DFT results

Formula  Space group  experimental value  Theory  Average volume per atom [Å3/atom]
V2NiP  I-4, tetragonal  -  GGA-PBE  12.3
AlNb3O6  P63/mcm, hexagonal  -  r2SCAN meta-GGA  10.9
LuNpN2  R-3m  -  r2SCAN meta-GGA  14.2
YNiGe2  Immm, orthorhombic  -  r2SCAN meta-GGA  17.5
BaMg2F6  P-31m, trigonal  -  HSE06 hybrid DFT  15.1
BeSiN2  Cmmm, orthorhombic  BeSiN2 (Pna21): volume = 8.36 Å³/atom (diffraction)  r2SCAN meta-GGA  8.6
Mn2Zn  P6/mmm, hexagonal  -  GGA-PBE  12.9
PuMn2Ge2  I4/mmm, tetragonal  -  r2SCAN meta-GGA  18.5
TbTiGe  P4/nmm, tetragonal  volume = 21.07 Å³/atom (diffraction)  GGA-PBE  21.3
LiTaN2  Fd-3m, cubic  -  r2SCAN meta-GGA  10.4
Na2MnO3  C2/m  -  GGA-PBE  10.7
BaPd2Ge2  I4/mmm, tetragonal  -  r2SCAN meta-GGA  22.4